## NaCl-type GaAs
GGA-PBEsol results
average volume per atom: 18.8 Å3/atom
experiment: GaAs (F-43m): volume 22.59 Å³/atom (diffraction)

## Co1 Fe2 Mn1 (#166)
GGA-PBEsol results
remark: doubtful
average volume per atom: 10.3 Å3/atom

## Pb3Zr2O7 (I4/mmm), at 6 GPa
GGA-PBEsol results
average volume per atom: 14.4 Å3/atom

## Hf1 Pt1 S4 (#10), uniaxial strain ε = -3% along [001]
LDA results
average volume per atom: 18.7 Å3/atom

## Fe2 Ta1 Ti1 (#225)
r²SCAN results
remark: doubtful
average volume per atom: 13.8 Å3/atom

## Ag2 I6 Pb1 Sn1 (#83)
optB88-vdW results
average volume per atom: 44.1 Å3/atom

## MoSeTe (R3m)
PBE+D3(BJ) results
average volume per atom: 21.9 Å3/atom

## Cd3 S5 Se1 Zn3 (#25), pressure: 12 GPa
PET-MAD-S 1.6 (machine-learned potential) results
average volume per atom: 16.7 Å3/atom

## Ga2 Se3 Te1 Tl2 (#156)
PBE+D3(BJ) results
average volume per atom: 28.8 Å3/atom

## C1 N1 Nb1 W1 (#119)
GGA-PBEsol results
average volume per atom: 10.4 Å3/atom

## In1 Sb3 Se2 Te4 (#6)
PBE+D3(BJ) results
average volume per atom: 29.2 Å3/atom

## ilmenite-type NiTiO3, uniaxial strain ε = -2.4% along [1-100]
rigid-ion Morse (force field) results
average volume per atom: 10.3 Å3/atom
experiment: unstrained NiTiO3 (R-3): volume 10.11 Å³/atom (diffraction)

## Ge5 Sn3 (#156), -1% (11-20) biaxial strain
PBE+D3 results
average volume per atom: 27.8 Å3/atom

## ZnCdSSe (Pm)
r²SCAN results
average volume per atom: 24.0 Å3/atom

## Ge1 Nd1 Si1 (#74), -4.5% (001) biaxial strain
PET-OMat-S (machine-learned potential) results
remark: doubtful: it relaxed to a cell whose proportions differ from the given one's by over 8%
average volume per atom: 21.1 Å3/atom

## Fe2 Ni5 Pt1 (#47), -3.6% (100) biaxial strain
GGA-PBEsol results
average volume per atom: 10.9 Å3/atom